Simulation summary

Compound  Symmetry  Case  lab value  Theory  Remark  Highest zone-center phonon frequency [cm-1]
HfTiRuN3  P3m1  -  -  PET-OMAD-S (machine-learned potential)  without LO-TO splitting  567
CoFe  Pm-3m  -  -  DFT-LDA  without LO-TO splitting  246
VSi  Cmmm  in the TiSi lattice  -  GGA-PBE  without LO-TO splitting  323
rock-salt ZrN  Fm-3m  +1.5% uniaxial strain along [001]  -  GGA-PBEsol  without LO-TO splitting  505
AgSbSSe  R3m  -  -  DFT-LDA  without LO-TO splitting  347
Cd2TiGeO6  R3  in the Mg2TiGeO6 lattice  -  GGA-PBE  without LO-TO splitting  765
FePt3Ni2  P2/m  -  -  EAM (force field)  without LO-TO splitting  243
MoRu  P-6m2  at 5 GPa  -  r²SCAN  without LO-TO splitting  156
RuCu  P4/mmm  -  -  r²SCAN  without LO-TO splitting  254
GaBNAs  P-6m2  -  -  DFT-LDA  without LO-TO splitting  943
CaZrO3  P3m1  -1% biaxial strain in the (0001) plane  -  SevenNet-l3i5+D3(BJ) (machine-learned potential)  without LO-TO splitting  620
zinc-blende GaN  F-43m  +2.4% uniaxial strain along [001], other dimensions held  unstrained GaN (F-43m): highest zone-centre phonon 552 cm⁻¹  GGA-PBE  without LO-TO splitting  497
Al2CS  R3m  +2% strain along [11-20], no Poisson relaxation  -  PET-OMAD-S (machine-learned potential)  without LO-TO splitting  717
ordered AlP0.5As0.5  R3m  1 GPa  -  GGA-PBE  without LO-TO splitting  415
MoReP2Cl2  P-6m2  -  -  PBE+D3(BJ)  without LO-TO splitting  338
fluorite-type Al2Cu  -  +3% (001) biaxial strain  -  GGA-PBE  without LO-TO splitting  300
Ca2BiCl  P3m1  -  -  GGA-PBEsol  without LO-TO splitting  234
GaAlNP  P3m1  +1% biaxial strain in the (0001) plane  -  PET-OMAD-S+D3(BJ) (machine-learned potential)  without LO-TO splitting  543
BaCl2  P-62m  -1.5% strain along [11-20], no Poisson relaxation  -  GGA-PBEsol  without LO-TO splitting  226
ZnSnN2  P3m1  -  -  revPBE+D3(BJ)  without LO-TO splitting  604
ordered Ge0.25Si0.75  R3m  -  Ge0.25Si0.75 (diamond-type random alloy, Fd-3m): highest zone-centre phonon 502 cm⁻¹ (film, 300 K, Raman scattering)  PET-OMAD-S (machine-learned potential)  without LO-TO splitting  488
Sr2NbTiO6  P4/mmm  -  -  SevenNet-l3i5 (machine-learned potential)  without LO-TO splitting  596
BaSbCl  Cc  +0.5% strain applied along the [010] axis  -  SevenNet-0+D3(BJ) (machine-learned potential)  doubtful: it relaxed to a cell whose proportions differ from the given one's by over 8%; without LO-TO splitting  175
Sc2InN3  I4/mmm  -2.25% strain along [001], no Poisson relaxation  -  SevenNet-0 (machine-learned potential)  without LO-TO splitting  559